Simulation summary

LiSrSb (Pnma)
functional: r2SCAN + SOC
remark: The undoped crystal's own electrons and holes change the coefficient by 10 μV/K or more up to 10¹⁸ per cm³ at 900 K, and the second set's often at heavier doping and lower temperature too. Those values hang on the gap, and on giving electrons and holes the same relaxation time. r2SCAN usually makes a gap too narrow. HSE06 gives these bands a gap of 1.01 eV
intrinsic conductivity per unit relaxation time (σ/τ) at T = 600 K: 0.00077 ×10¹⁸ per Ω m s
intrinsic conductivity per unit relaxation time (σ/τ) at T = 900 K: 0.026 ×10¹⁸ per Ω m s

monoclinic lithium zirconate (No. 15), valence-band holes
functional: HSE06 + SOC
Seebeck coefficient S at room temperature and doping concentration 1e+18 cm⁻³: 653 μV/K
Seebeck coefficient S at room temperature and doping concentration 1e+19 cm⁻³: 456 μV/K
Seebeck coefficient S at room temperature and doping concentration 1e+20 cm⁻³: 268 μV/K
Seebeck coefficient S at room temperature and doping concentration 1e+21 cm⁻³: 136 μV/K

diindium pentatelluride(I) (No. 9), T = 300 K
functional: r2SCAN+rVV10
lattice thermal conductivity κ_L in the a direction: 2.9 W m-1 K-1
b-axis lattice thermal conductivity: 0.79 W m-1 K-1
lattice thermal conductivity κ_l in the c direction: 0.49 W m-1 K-1
measured: In2Te5 (C2/c): thermal conductivity = 0.916 W/(m K) (in the basal plane, 300 K, less the electrons' part, PPMS two-probe thermal transport), thermal conductivity = 0.411 W/(m K) (along c, 300 K, less the electrons' part, PPMS two-probe thermal transport)

MgAl2Se4 (No. 166)
functional: r2SCAN+rVV10
average second-order on-site IFC of Mg atoms: 88 N/m
average second-order on-site IFC of Al atoms: 164 N/m
average second-order on-site IFC of Se atoms: 128 N/m

orthorhombic palladium disulfide, valence-band holes
functional: r2SCAN + SOC
remark: The undoped crystal's own electrons and holes change the coefficient by 10 μV/K or more up to 10¹⁹ per cm³ at 300 K, up to 10²⁰ at 600 K and up to 10²⁰ at 900 K, and the second set's often at heavier doping and lower temperature too. Those values, of which some even have their sign reversed, hang on the gap, and on giving electrons and holes the same relaxation time. r2SCAN usually makes a gap too narrow. HSE06 gives these bands a gap of 0.86 eV
Seebeck coefficient S at T = 900 K and doping concentration 1e+18 cm⁻³: -21 μV/K
Seebeck coefficient S at T = 900 K and doping concentration 1e+19 cm⁻³: -14 μV/K
Seebeck coefficient S at T = 900 K and doping concentration 1e+20 cm⁻³: 51 μV/K
Seebeck coefficient S at T = 900 K and doping concentration 1e+21 cm⁻³: 75 μV/K

B33 HfPt (Cmcm)
functional: r²SCAN
zero-point lattice expansion ΔV/V: 0.20 % of volume
mean atomic volume V_at (T = 300 K): 18.79 Å³ per atom
density at room temperature: 16.50 g/cm^3
static bulk modulus: 186 GPa
inverse compressibility at 0 K: 184 GPa
inverse compressibility at room temperature: 181 GPa
measured: HfPt (Pm-3m): volume = 16.85 Å³/atom (diffraction)

Cr4Al13Si4 (No. 216)
functional: r²SCAN
Cr-projected ⟨ω_ph⟩: 286 cm-1
Al-projected ⟨ω_ph⟩: 247 cm-1
Si-projected ⟨ω_ph⟩: 328 cm-1

ThAg2P2 (No. 164), T = 300 K
functional: r²SCAN
phonon frequency below which 50% of the heat is carried: 48 cm-1
phonon frequency below which 90% of the heat is carried: 112 cm-1